With GGA-PBEsol, we obtain for RuFeP2 (P2_1/m, no. 11) (+0.5% biaxial strain in the (001) plane) an a of 5.339 angstrom, a b-axis length of 3.064 angstrom, a lattice constant c of 5.929 angstrom, a D_calc of 7.495 g/cc, an average nearest-neighbor distance of 2.263 angstrom and a d_min(Ru–first shell) of 2.352 angstrom. Calculations on Sr2Zn3Al (P-6m2, no. 187) with WC yield a near-Fermi-level density of states (DOS, window half-width ≈ 0.2 eV) of 0.644 states/eV per atom. With DFT-LDA, we obtain for Ag6Cu (R-3, no. 148) a cell volume per atom of 15.5 Å^3/atom. As measured, Te (P3121) at ambient pressure has a volume of 34.00 Å³/atom (diffraction). Calculations on Te (R-3) (at 1 GPa) with PET-OMAD-S (machine-learned potential) yield a cell volume per atom of 31.5 Å^3/atom. Calculations on NiIr3Ga4 (Im-3m) with GGA-PBEsol yield a computed E_gap of 0.00 eV. With rVV10, we obtain for C12H12Br4CuN2 (P-1, no. 2) (+1.6% biaxial strain in the (100) plane, other dimensions held) an energy difference ΔE with respect to the unstrained lattice of 1.223 meV per atom and an average in-plane stress (tensile positive) of 0.939 GPa. Calculations on CoCuAl (F-43m, no. 216) with PBEsol+DMFT yield a largest local d moment surviving at long times in the paramagnet of 0.475 μB, a max. d-shell μ_inst of 1.486 μB and a quasiparticle mass renormalization of 1.647. When C18H8N4O2 (C2/m) is measured, a = 10.591, b = 16.035, c = 3.802 Å (296 K, X-ray diffraction, on the paper's own axes). With HSE06+D3, we obtain for C18H8N4O2 (C2/m, no. 12) (at 1.5 GPa) an a of 10.16 angstrom, a b-axis length of 15.75 angstrom, a lattice constant c of 3.659 angstrom, a D_calc of 1.775 g/cc, an average nearest-neighbor distance of 1.198 angstrom and a d_min(C–first shell) of 1.082 angstrom. With DFT-LDA, we obtain for ordered Mg0.5Cd0.5S (P-4m2, no. 115) a cell volume per atom of 22.8 Å^3/atom. Calculations on K2SeF2Cl4 (I4/mmm) with GGA-PBEsol (remark: doubtful) yield a hole effective mass m_h* harmonically averaged over directions of 1.572 m_0. With MS-PBEl, we obtain for VSn2Se6 (C2/m, no. 12) (+3% uniaxial strain along [010], other dimensions held) a magnetic moment of 0.13 Bohr magnetons per atom. Calculations on CoRu2PdGe4 (Pm, no. 6) with GGA-PBEsol yield a cell volume per atom of 14.3 Å^3/atom. Calculations on an atomically thin sheet of Mo2S2SeTe with WC+SOC (remark: doubtful) yield an E_vac − E_CBM of 4.43 eV. With GGA-PBEsol, we obtain for RaAs2O6 (P-31m, no. 162) (+2.4% uniaxial strain along [1-100]) a cell volume per atom of 14.2 Å^3/atom. Calculations on SnPb2TeO4Br2 (Amm2, no. 38) with MS-PBEl yield a computed E_gap of 1.57 eV. Calculations on Sc2B3N5 (I-4m2, no. 119) with r2SCAN meta-GGA (remark: doubtful) yield a hole effective mass m_h* harmonically averaged over directions of 1.123 m_0. With GGA-PBEsol, we obtain for Ti2Co2In (P4/mbm) a ΔH_f of -0.34 eV/atom. Calculations on Cd2Zn5Te7 (R3m, no. 160) with HSE06 hybrid DFT yield a computed E_gap of 1.79 eV. Calculations on Ga2BPAs2 (Imm2, no. 44) (+1% biaxial strain in the (001) plane) with DFT-LDA yield an effective mass of electrons of 0.31 m_0. With GW (G0W0@r2SCAN), we obtain for Pb2SnTi3O9 (Cmmm, no. 65) a computed direct band gap of 2.732 eV and a median optical transition energy of 6.742 eV. With rVV10, we obtain for Co2AlSi (Fm-3m, no. 225) (spins alternating (110) planes) a magnetic moment of 0.00 Bohr magnetons per atom. With GGA-PBEsol, we obtain for Hf3Nb3Ir2 (Pmm2, no. 25) a lowest Γ-point phonon frequency excluding acoustic modes (imaginary reported as negative) of 91.78 cm^-1. With GGA-PBEsol, we obtain for CsLi2AsO4 (I-42m, no. 121) a computed direct band gap of 3.387 eV. With MACE-MPA-0 (machine-learned potential), we obtain for FePt4Pd3 (I4/mmm, no. 139) a bulk modulus B_0 of 215 GPa.